Simulation summary

compound & symmetry & case & experiment & theory & remark & net magnetic moment [μB/atom] \\
\hline
BeHgMnSe3 & No. 44 & in the BeHgCdSe3 lattice & - & HSE06 & - & 0.8 \\
Cs2FeF5 & No. 123 & - & - & PBEsol+SOC & - & 0.0 \\
MgFeF6 & No. 148 & - & - & OFR2 & - & 0.5 \\
RuWO5 & No. 107 & - & - & r2SCAN & - & 0.2 \\
Fe2C (diiron carbide) & No. 140 & - & Fe2C (ε): saturation moment per atom 1.15 μB & LDA & - & 1.1 \\
TiAg2Au & No. 139 & - & - & r2SCAN & doubtful: it relaxed to a cell whose proportions differ from the given one's by over 8% & 0.3 \\
VS2 & R-3m & +1.6% biaxial strain in the (0001) plane, other dimensions held & - & TM & - & 0.2 \\
L12 CrPt3 & - & - & net moment 0.63 μB/atom (from the magnetisation, on an annealed alloy) & SCAN & - & 0.8 \\
cubic Mn2FeGa & - & - & Mn2FeGa (tetragonal Heusler (D0_22-type), I4/mmm): saturation moment per atom 0.1775 μB (5 K, magnetometry) & LDA & doubtful & 0.3 \\
VGaF6 & No. 148 & (0001)-plane biaxial strain: +0.75% & - & MS2 & - & 0.2 \\
Hf5Cr & No. 123 & - & - & PBEsol & - & 0.2 \\
SrNi2F6 & No. 162 & - & - & r2SCAN0 & - & 0.4 \\
FeRu2In & No. 166 & - & - & HSE06 & - & 0.0 \\
CaMn2As2 & P-3m1 & +3% biaxial strain in the (0001) plane, other dimensions held & - & r2SCAN+SOC & not the ground state & 2.0 \\
RhNiCu2 & No. 225 & in the RhNiZn2 lattice & - & r2SCAN & - & 0.4 \\
CrMo2Os6Si3 & No. 71 & in the CrMo2Fe6Si3 lattice & - & HSE06 & - & 0.1 \\
Co3PtN & No. 221 & - & - & TPSS & - & 1.0 \\
RbOsF6 & R-3 & - & - & r2SCAN & - & 0.4 \\
Mn5Ge & No. 164 & - & - & revTPSS & - & 2.8 \\
CuNiO2 & No. 12 & (001)-plane biaxial strain: -0.5% & - & HSE06 & doubtful & 0.2 \\
VCo3Al2 & P4/mmm & -1.2% uniaxial strain along [001] & - & PBEsol+SOC & - & 0.3 \\
Co3Ga2Ge & No. 65 & applied [100]–[001] shear of +1.2% & - & r2SCAN & - & 0.3 \\
BaMn2Bi2 & No. 164 & - & - & PBEsol & not the ground state & 1.8 \\
VTe2 (vanadium ditelluride) & No. 187 & +2% biaxial strain parallel to (0001), zero out-of-plane strain & - & rVV10 & - & 0.3 \\
Co2IrSi3 & No. 123 & in the Ru2IrSi3 lattice & - & LDA (VWN) & - & 0.1 \\
Sc2MnNiAu8 & No. 139 & - & - & optB86b-vdW+SOC & - & 0.3 \\
V2CrW3Pt6 & No. 12 & - & - & HISS & not the ground state & 0.5 \\
Mn3ZnN antiperovskite & - & - & - & LDA (VWN) & - & 1.4 \\
L12 Ni3Ga & - & - & Ni3Ga (Pm-3m): saturation moment per atom 0.122 μB (doped with 1 at.% Fe; printed per Fe atom, magnetization) & PBEsol+SOC & - & 0.2 \\
SrMn2As2 & I4/mmm & at 0.5 GPa & - & PBEsol+SOC & - & 0.0 \\
Pt8NiPd & P4/m & +0.8% biaxial strain in the (001) plane & - & r2SCAN & doubtful: the run may have ended in a false, metastable or unconverged electronic or spin state & 0.3 \\
PbFe2I6 & No. 12 & - & - & PBEsol+SOC & - & 0.9 \\